Computed values

compound & space group & system & experiment & method & remark & result \\
\hline
In$_{3}$Cu$_{5}$O$_{4}$ & C2/m & under an applied pressure of 5 GPa & - & PBE & doubtful & lattice constant c 7.309 Å \\
Li2PtGa & F-43m & - & - & PBE & without LO-TO splitting & top zone-centre optical mode 414 cm-1 \\
NaNbS$_{2}$ & P6$_{3}$/mmc & under biaxial strain of +3% in the (10$\bar{1}$0) plane, other dimensions fixed & - & HSE06@PBE & - & calculated VBM–CBM gap 0.8 eV \\
Sn2Si4C3Ge3 & Cm & -2.4% biaxial strain in the (010) plane & - & r2SCAN & - & a-axis lattice constant 18.64 Å; b lattice parameter 3.618 Å; lattice constant c 5.876 Å; crystal density 5.060 g cm⁻³; mean NN distance 2.066 Å; minimum distance from C to its nearest neighbors 1.871 Å \\
CsRbZrI6 & F-43m & - & - & MACE-MPA-0 (machine-learned potential) & without LO-TO splitting & top zone-centre optical mode 176 cm-1 \\
BN (boron nitride) & Fmm2 & ε_[100] = +2.4%, uniaxial & unstrained BN (F-43m): volume 5.91 Å³/atom (diffraction) & rVV10 & - & mean atomic volume 9 Å3/atom \\
MoCo$_{2}$ & Fd$\bar{3}$m & - & - & LAK & - & DOS near E$_{F}$ (about ±0.2 eV) 0.650 states/eV per atom; spin polarization around the Fermi energy -29.10 %; maximum local spin moment 1.914 Bohr magnetons \\
L12 Mg3In & Pm-3m & - & - & r²SCAN+rVV10 & - & DOS near E$_{F}$ (about ±0.2 eV) 0.366 states/eV per atom; average Fermi velocity 10.86 10⁵ m/s \\
LiBiSe$_{3}$ & R$\bar{3}$c & - & - & r²SCAN+D4 & - & calculated VBM–CBM gap 0.0 eV \\
GeBi2Te4 & - & sheet, +3% biaxial strain in its plane & - & HSE06 & doubtful & conduction band minimum below the vacuum level 4.7 eV \\
TiAlNb$_{5}$Ru$_{7}$ & Amm2 & - & - & PBE & - & crystal density 9.556 g cm⁻³; mean NN distance 2.668 Å; a-axis lattice constant 3.089 Å; b lattice parameter 4.420 Å; lattice constant c 31.74 Å; average of the 8 shortest interatomic distances from the Al site 2.684 Å \\
GaBCO & - & ultrathin sheet & - & HSE03 & - & calculated VBM–CBM gap 2.5 eV \\
InAl3AsBi3 & Cm & +2.4% biaxial strain in the (001) plane, other dimensions held & - & r2SCAN & - & mean NN distance 2.683 Å; minimum distance from Al to its nearest neighbors 2.528 Å; longest Al–X distance (X = first-shell neighbor) 2.853 Å \\
LaPdRuSn$_{2}$ & I$\bar{4}$m2 & - & - & PET-OMAD-S (machine-learned potential) & - & mean atomic volume 22 Å3/atom \\
Mg$_{2}$CdCaS$_{4}$ & Cm & - & - & PBEsol & - & total (electronic + ionic) dielectric constant 7 \\
2H-tin(IV) sulfide & P$\bar{3}$m1 & - & smallest direct gap 2.88 eV (CdI2 type (C6), direct transition, optical absorption) & GW (G₀W₀@PBE) & - & calculated direct gap E$_{g}$,dir 2.425 eV \\
Sc$_{3}$BiO$_{6}$ & R$\bar{3}$ & 12% unlike-species pairs, R3 ordering & - & PBEsol & - & mean atomic volume 13 Å3/atom \\
CuI & P4/nmm & +2% uniaxial strain along [110] & - & PBE+D3(BJ) & - & E(ε) − E(0) 0.076 meV per atom; σ (uniaxial, tension positive) 0.054 GPa \\
SrCdF$_{4}$ & P4/mmm & - & - & PBEsol & - & electron effective mass m* 0.50 mₑ \\
ordered Mn$_{3}$Sn$_{0.5}$Ge$_{0.5}$C & P4/mmm & - & Mn3Sn0.5Ge0.5C (alloy, Pm-3m): saturation moment per atom 0.144 μB (1.8 K, isothermal magnetization M(H)) & PBE & - & total magnetic moment per atom 0.6 μB per atom \\
PbO (lead monoxide) & - & ultrathin sheet, in the unit cell of SnO & - & HSE06 & - & calculated VBM–CBM gap 3.9 eV \\
B11 TiAg & - & (110) plane strained biaxially by +0.8% & - & PBE & - & DOS near E$_{F}$ (about ±0.2 eV) 0.501 states/eV per atom; average Fermi velocity 3.552 10⁵ m/s; E(ε) − E(0) 0.742 meV per atom; ⟨σ$_{∥}$⟩ (tension positive) 0.688 GPa \\
B2 IrAl & Pm$\bar{3}$m & - & - & r²SCAN+rVV10 & - & Poisson's ratio (Voigt–Reuss–Hill average) 0.308; polycrystalline longitudinal sound velocity 5.462 km/s; S-wave velocity of the polycrystalline material 2.877 km/s; elastic Debye temperature θ$_{D}$ 404.0 K \\
K$_{5}$AgS$_{3}$ & P$\bar{6}$2m & (0001) plane strained biaxially by -3% & - & PBEsol & doubtful & average high-frequency dielectric constant 4.024; static refractive index n(0) averaged over directions 2.006 \\
ordered BaZr$_{0.5}$Ti$_{0.5}$O$_{3}$ & P4/mmm & ε_[110] = +1.5%, uniaxial & - & PBEsol & - & mean transverse normal strain -0.354 % \\
Cs$_{3}$La$_{3}$Si$_{2}$Cl$_{4}$ & Cc & - & - & PET-OMat-S+D3(BJ) (machine-learned potential) & - & G$_{VRH}$ 7.31 GPa; Hill Young's modulus E$_{H}$ 19.59 GPa \\
ZnSiN2 & P3m1 & at 4.5 GPa & - & PET-OMAD-S (machine-learned potential) & without LO-TO splitting & top zone-centre optical mode 1020 cm-1 \\
rock-salt silver(I) fluoride & - & - & - & PET-OMat-S (machine-learned potential) & - & G$_{VRH}$ 2.69 GPa; Hill Young's modulus E$_{H}$ 7.95 GPa; c$_{11}$ 68.18 GPa; c$_{12}$ 51.92 GPa; c$_{44}$ 0.99 GPa; Poisson's ratio (Voigt–Reuss–Hill average) 0.477 \\
HfNbTi$_{2}$O$_{8}$ & Cm & (001) plane strained biaxially by +1.5% & - & r2SCAN & - & calculated VBM–CBM gap 0.0 eV \\
YTaO$_{4}$ (yttrium tantalate) & P$\bar{4}$m2 & - & - & PBE & doubtful & electron effective mass m* 0.69 mₑ \\
aphthitalite (K$_{1.5}$Na$_{0.5}$SO$_{4}$) & - & under an applied pressure of 7.5 GPa & - & PBE & doubtful & orientationally averaged effective hole mass (harmonic average) 3.605 mₑ \\
LaYAl2O6 & P-3m1 & - & - & MACE-MPA-0 (machine-learned potential) & - & c$_{44}$ 114.7 GPa \\